Simulation summary

With r2SCAN meta-GGA, we obtain for ceria (CeO2) (space group Fm-3m) (remark: doubtful) a mean electron mass of 3.27 electron masses.

Calculations on antifluorite rubidium sulfide (space group #225) (+1.5% axial strain in the [001] direction) with rSCAN yield a mean electron mass of 0.35 electron masses.

Calculations on antifluorite rubidium selenide with GLLB-SC yield a mean electron mass of 0.40 electron masses.

With revTPSS, we obtain for cooperite (platinum(II) sulfide) (-1.5% axial strain in the [001] direction) a mean electron mass of 1.13 electron masses.

With GGA-PBE, we obtain for B3Sb2As (space group Imm2) a mean electron mass of 0.30 electron masses.

With GLLB-SC, we obtain for aluminum nitride (biaxial ε_∥ = -0.5%, (10-10) plane) a mean electron mass of 0.32 electron masses.

Experiment gives CdS (phase not stated) an electron mass of 0.21 m_e (weighted average over directions). Calculations on cubic cadmium sulphide (space group #216) with GGA-PBEsol yield a mean electron mass of 0.11 electron masses.

With DFT-LDA, we obtain for GaAlAs₂ (space group #122) (lattice fixed to that of GaAlP₂) (remark: doubtful) a mean electron mass of 0.30 electron masses.

With GGA-PBEsol, we obtain for GaBP₂ (space group #156) (remark: doubtful: the gap is so narrow that the bands may be inverted) a mean electron mass of 0.32 electron masses.

Calculations on scheelite-type SrMoO4 (space group I41/a) with DFT-LDA yield a mean electron mass of 2.38 electron masses.

Calculations on Li4HCl3 (space group Pm-3m) with GGA-PBE yield a mean electron mass of 0.54 electron masses.

With GGA-PBEsol, we obtain for HAlO₂ (space group #31) (biaxial ε_∥ = +1.5%, (001) plane) a mean electron mass of 0.39 electron masses.

Measurements on BaSnO3 (cubic perovskite, Pm-3m) find an electron mass of 0.19 m_e (doped, film, 300 K, FTIR free carrier absorption with Hall carrier concentration). With PBE+D3(BJ)+SOC, we obtain for cubic perovskite barium stannate (10 GPa) a mean electron mass of 0.16 electron masses.

With WC, we obtain for α-LiFeO2-type lithium indium oxide (biaxial ε_∥ = +1%, (001) plane) a mean electron mass of 0.29 electron masses.

With WC, we obtain for Al₂AsSb (space group #115) (4 GPa) a mean electron mass of 0.17 electron masses.

Calculations on half-Heusler HfPtGe (+2.4% axial strain in the [001] direction) with GGA-PBE yield a mean electron mass of 1.07 electron masses.

With non-SCC DFTB (tight binding), we obtain for BN (space group F-43m) (+0.5% biaxial strain in the (111) plane) a mean electron mass of 0.53 electron masses.

Calculations on B₂PSb (space group #160) (+3% axial strain in the [0001] direction) with PBE+D3(BJ) (remark: doubtful: the gap is so narrow that the bands may be inverted) yield a mean electron mass of 0.31 electron masses.

With r2SCAN meta-GGA, we obtain for B3 beryllium selenide a mean electron mass of 0.35 electron masses.

Calculations on ilmenite-type magnesium metasilicate with GGA-PBEsol yield a mean electron mass of 0.39 electron masses.

Calculations on rutile GeO2 (space group P42/mnm) (at 1.5 GPa) with r2SCAN+D3(BJ) yield a mean electron mass of 0.26 electron masses.

Calculations on RbO (space group #194) with GLLB-SC yield a mean electron mass of 1.36 electron masses.

Measurements on BP (F-43m) find an electron mass of 0.67 m_e (zincblende, 300 K). Calculations on zinc-blende boron phosphide (space group #216) with PBE+D3(BJ) yield a mean electron mass of 0.32 electron masses.

Calculations on disilicon dinitride oxide (space group #36) (8 GPa) with DFT-LDA yield a mean electron mass of 0.49 electron masses.

With GLLB-SC, we obtain for HfSiC2 (space group P3m1) a mean electron mass of 0.41 electron masses.

With LAK, we obtain for KYTe₂ (space group #166) a mean electron mass of 0.53 electron masses.

Experimentally, unstrained AlSb (F-43m) has an electron mass of 0.3 m_e (approximate). Calculations on aluminum antimonide (+1.5% axial strain in the [111] direction) with GLLB-SC yield a mean electron mass of 0.38 electron masses.

Calculations on Sr₃PbSe₄ (space group #221) with GLLB-SC yield a mean electron mass of 0.19 electron masses.

Calculations on ZrSiC₂ (space group #160) with mBJ yield a mean electron mass of 0.53 electron masses.

With GGA-PBE, we obtain for rock-salt barium sulfide (space group #225) (biaxial ε_∥ = +2%, (001) plane) (remark: doubtful) a mean electron mass of 0.45 electron masses.

With GLLB-SC, we obtain for BeZn₂S₃ (space group #156) a mean electron mass of 0.25 electron masses.

With GLLB-SC, we obtain for In2AlN3 (space group P-3m1) (+1.2% uniaxial strain along [0001]) a mean electron mass of 0.16 electron masses.